Calculated properties

| Compound | Symmetry | System | Method | Remark | Top optical phonon [cm-1] | observed |
|---|---|---|---|---|---|---|
| As2 Te3 | - | 2D form, uniaxial strain of +0.75% parallel to the shortest primitive vector | PET-MAD-S 1.6+D3(BJ) (machine-learned potential) | without LO-TO splitting | 211 | - |
| Ge4S2SeTe | I-4m2 | - | LDA | without LO-TO splitting | 192 | - |
| orthorhombic Ca1 O2 Zn1 | Cmmm, #65 | - | PBEsol | without LO-TO splitting | 570 | - |
| As1 In1 | - | +2% (001) biaxial strain | PET-OMat-S (machine-learned potential) | without LO-TO splitting | 194 | unstrained As1 In1 (F-43m): highest zone-centre phonon = 215 cm⁻¹ (polycrystal, far-infrared reflectivity) |
| 1T-RhTe2 | P-3m1 | +2.4% biaxial strain in the (0001) plane | PBEsol | without LO-TO splitting | 192 | - |
| rhombohedral Bi | R3̄m, #166 | -1.5% (0001) biaxial strain | PET-OMat-S (machine-learned potential) | without LO-TO splitting | 97 | unstrained Bi (rhombohedral, R-3m): highest zone-centre phonon = 90 cm⁻¹ (single crystal, 300 K, Raman scattering) |
| Mg2CdZnO4 | Pm | +1% biaxial strain in the (001) plane | PBEsol | without LO-TO splitting | 572 | - |
| trigonal Ca1 Mg2 Sb2 | P3̄m1, #164 | -1.2% (101̄0) biaxial strain | PBEsol | without LO-TO splitting | 248 | - |
| wolframite-type ScTaO4 | P2/c | -4.5% biaxial strain in the (001) plane, other dimensions held | PBEsol | without LO-TO splitting | 887 | - |
| tetragonal Ba3 Hf2 O9 Pb1 | P4/mmm, #123 | - | PBEsol | without LO-TO splitting | 728 | - |
| tetragonal CsO2 | I4/mmm | - | r²SCAN | without LO-TO splitting | 1192 | highest zone-centre phonon = 1134 cm⁻¹ (powder, 295 K, Raman) |
| zinc-blende GaN | F4̄3m, #216 | - | PBE+D3(BJ) | without LO-TO splitting | 528 | highest zone-centre phonon = 552 cm⁻¹ |
| cubic Laves phase Au₂Pb | - | +3.6% (110) biaxial strain | PBEsol | without LO-TO splitting | 182 | - |
| CsCuI3 | P63/mmc | - | PBE | without LO-TO splitting | 111 | - |
| B2 NiAl | Pm3̄m, #221 | under 4.5 GPa | PBEsol | without LO-TO splitting | 319 | - |
| half-Heusler ScNiBi | F-43m | - | r²SCAN | without LO-TO splitting | 221 | - |
| 4H-SiC | - | under 5 GPa | GFN1-xTB (tight binding) | without LO-TO splitting | 784 | SiC (3-layer polytype, F-43m) at ambient pressure: highest zone-centre phonon = 795 cm⁻¹ (Raman) |
| trigonal Ag1 Al1 Te2 | P3̄m1, #164 | - | PET-OMat-S (machine-learned potential) | without LO-TO splitting | 261 | - |
| In2AsP | P-4m2 | -2.4% biaxial strain in the (001) plane | PET-OMAD-S (machine-learned potential) | without LO-TO splitting | 307 | - |
| W4SSe6Te | Cm | - | PET-OMat-S+D3(BJ) (machine-learned potential) | without LO-TO splitting | 390 | - |
| rhombohedral Mg1 Pb1 S6 Zn4 | R3m, #160 | - | PET-OMat-S (machine-learned potential) | without LO-TO splitting | 367 | - |
| trigonal ordered InSe₀.₇₅S₀.₂₅ | P3m1, #156 | - | PET-MAD-S 1.6+D3(BJ) (machine-learned potential) | without LO-TO splitting | 274 | - |
| tungstenite (WS₂) | P6₃/mmc, #194 | uniaxially strained by -2.25% along [112̄0] | rVV10 | without LO-TO splitting | 422 | WS2 (P63/mmc): highest zone-centre phonon = 438 cm⁻¹ (at 300 K, by infrared reflectance, on a pressed pellet) |
| tetragonal ordered Sn₀.₅Ge₀.₂₅Si₀.₂₅ | P4̄m2, #115 | - | r2SCAN+rVV10 | without LO-TO splitting | 347 | - |